Simulation summary

antifluorite K2O in Fm-3m, -1.6% uniaxial strain along [111] / LDA (remark: without LO-TO splitting) / highest optical phonon frequency at Γ: 251 cm⁻¹
wurtzite CdSe in P63mc / RPBE+D3 (remark: without LO-TO splitting) / highest optical phonon frequency at Γ: 177 cm⁻¹
BST 50/50 in #44, uniaxial strain ∥ [100]: +1.2% / PET-MAD-S 1.6 (machine-learned potential) / atomic volume: 13 Å³/atom
RuIr2VO8 in #35 / revPBE / computed bandgap energy: 0.0 eV
ordered AlSb0.75As0.25 in #215 / MACE-MPA-0+D3(BJ) (machine-learned potential) (remark: without LO-TO splitting) / highest optical phonon frequency at Γ: 316 cm⁻¹
FeCuMn4O8 in F-43m / CHGNet 0.3.0 (machine-learned potential) (remark: not the ground state) / softest optical mode frequency at q = 0 (negative if unstable): -458.8 cm⁻¹
t-zirconium oxide / PBE (remark: without LO-TO splitting) / highest optical phonon frequency at Γ: 620 cm⁻¹; vs observed: highest zone-centre phonon 648 cm⁻¹ (tetragonal, powder, Raman spectroscopy)
PbCdTe2 in #115 / PET-MAD-S 1.6 (machine-learned potential) (remark: without LO-TO splitting) / highest optical phonon frequency at Γ: 129 cm⁻¹
Zn2SiGeP4 in #7, (010) in-plane biaxial strain of +3.6% / mBJ / computed smallest direct gap: 1.740 eV
Hf4CN3 in #221 / r²SCAN / density: 13.61 g/cc / mean distance to the closest neighbouring atom: 2.271 Å / a-axis length: 4.542 Å / average of the 6 shortest interatomic distances from the Hf site: 2.271 Å
ordered Mg0.75Zn0.25O in #12, 42% unlike-species pairs, C2/m ordering / PBEsol / a-axis length: 9.904 Å / b: 2.991 Å / cell parameter along the c axis: 5.174 Å / density: 4.452 g/cc / mean distance to the closest neighbouring atom: 2.104 Å
AlGaO3 in #148, (0001) in-plane biaxial strain of +3% / PBEsol / atomic volume: 10 Å³/atom
Pb2TiZrO6 in P4/mmm / r²SCAN / computed bandgap energy: 2.7 eV
ordered Sn0.1Si0.4Ge0.5 in #82, uniaxial strain ∥ [001]: +1.6% / PET-OMat-S (machine-learned potential) / atomic volume: 23 Å³/atom
MgBrI in #156, uniaxial strain ∥ [11-20]: -1.6% / PBE+D3(BJ) / a-axis length: 3.979 Å / cell parameter along the c axis: 6.551 Å / density: 4.317 g/cc / mean distance to the closest neighbouring atom: 2.755 Å / shortest I nearest-neighbour distance: 2.866 Å / maximum first-shell bond length around iodine: 2.884 Å
SnGe2Si in Cm, +1.5% uniaxial strain along [100] / PET-OMat-S (machine-learned potential) / atomic volume: 26 Å³/atom
ordered In0.5Ga0.5N in #156 / SevenNet-0 (machine-learned potential) / formation enthalpy: -0.2 eV atom⁻¹
rock-salt CdTe in Fm-3m / RPBE / formation enthalpy: -0.3 eV atom⁻¹; vs observed: CdTe (F-43m): formation enthalpy -103 kJ/mol (298 K)
HfZn2 in #227, keeping the HfCo2 lattice / PBEsol / DOS near EF (about ±0.2 eV): 1.002 states/eV per atom / GH: 111.2 GPa / E_Hill: 293.7 GPa / stiffness matrix element C11: 425.3 GPa / stiffness matrix element C12: 197.8 GPa / stiffness matrix element C44: 109.5 GPa
RuCoNi2Al4 in #47 / PBEsol / atomic volume: 12 Å³/atom
AsAlN2 in #156 / PET-OMat-S+D3(BJ) (machine-learned potential) (remark: without LO-TO splitting) / highest optical phonon frequency at Γ: 839 cm⁻¹
CaCd2As2 in #164, (0001) in-plane biaxial strain of +3% / MACE-MPA-0 (machine-learned potential) (remark: without LO-TO splitting) / highest optical phonon frequency at Γ: 152 cm⁻¹
PbCr2GeO6 in #99, keeping the PbTi2GeO6 lattice / rev-vdW-DF2 / mean distance to the closest neighbouring atom: 1.927 Å / d_avg (Cr site to first-shell neighbours): 1.871 Å
WSiC2 in #156, (0001) in-plane biaxial strain of +2.25% / r²SCAN / atomic volume: 12 Å³/atom
MgZn3S2Se2 in P3m1 / MACE-MPA-0 (machine-learned potential) / softest optical mode frequency at q = 0 (negative if unstable): 44.15 cm⁻¹
CuScS2 in #31, keeping the CuGaS2 lattice / AM05 / computed smallest direct gap: 0.945 eV; vs observed: unstrained CuScS2 (P3m1): smallest direct gap 2.3 eV (optical absorption)
zinc(II) chloride, freestanding sheet, +2% in-plane biaxial strain / PBE / mean distance to the closest neighbouring atom: 2.508 Å / thickness t measured between outermost atomic centres: 2.687 Å / shortest Zn nearest-neighbour distance: 2.508 Å / maximum first-shell bond length around zinc: 2.508 Å
MgAg6 in #139, uniaxial strain ∥ [100]: +0.5% / PBEsol / DOS near EF (about ±0.2 eV): 0.281 states/eV per atom / strain energy: 0.084 meV/atom / axial stress under uniaxial loading (tensile positive): 0.207 GPa
ordered CdS0.5Se0.5 in #160, 38% unlike-species pairs, R3m ordering / PBE / E − E(R3m order, 25% unlike pairs): 0.164 meV/atom
Hf3Sn3N8 in #174, keeping the Ge3Sn3N8 lattice / PBE / mean distance to the closest neighbouring atom: 1.990 Å / average of the 4 shortest interatomic distances from the Hf site: 2.002 Å
Rb3NbSe4 in #121, at 1.5 gigapascals / HSE06@PBE / computed smallest direct gap: 3.098 eV
Cs5Sr2As3 in #139 / MACE-MPA-0 (machine-learned potential) / softest optical mode frequency at q = 0 (negative if unstable): 29.80 cm⁻¹